Simulation summary

HSEsol run on berndtite (SnS₂) (space group #164) finished: computed direct band gap = 2.091 eV; vs experiment: smallest direct gap = 2.88 eV (optical measurement)
DFT-LDA run on potassium palladium chloride (K₂PdCl₄) (space group #123) finished: computed direct band gap = 1.484 eV; vs experiment: optical gap = 1.83 eV (single crystal, 8 K, optical absorption)
HSE06@PBE run on potassium iodide (KI) (space group #225), at 8 GPa finished: computed direct band gap = 5.739 eV; vs experiment: KI (rocksalt, Fm-3m) at ambient pressure: band gap = 6.0 eV
DFT-LDA run on H (space group #139), +2.4% uniaxial strain along [001] finished: computed direct band gap = 9.079 eV; vs experiment: unstrained H2 (solid, P63/mmc): band gap = 15.0 eV (solid molecular hydrogen)
GW (G₀W₀@PBE) run on CdI2-type HfS₂ finished: computed direct band gap = 2.840 eV
mBJ run on ScYAlN3 (space group I4mm) finished: computed direct band gap = 1.405 eV
HSE03 run on MgSiN₂ (space group #156) finished: computed direct band gap = 2.713 eV; vs experiment: MgSiN2 (Pna21): smallest direct gap = 6.35 eV (film, optical transmittance)
HSE03 run on GeSi₂N₄ (space group #160), -3% uniaxial strain along [0001] finished: computed direct band gap = 3.525 eV
HSE06@PBE run on thortveitite-type In₂Si₂O₇, at 3 GPa finished: computed direct band gap = 4.841 eV
GW (G₀W₀@PBE) run on In₂SeS (space group #160) finished: computed direct band gap = 1.142 eV
PW91 run on barium lanthanum tantalum oxide (Ba₂LaTaO₆) (space group #12), +2% biaxial strain in the (001) plane, other dimensions held finished: computed direct band gap = 3.497 eV
GW (G₀W₀@PBE) run on 2H-WSe2 (space group P63/mmc) finished: computed direct band gap = 2.009 eV; vs experiment: smallest direct gap = 1.69 eV (0 K, reflectance of the A exciton)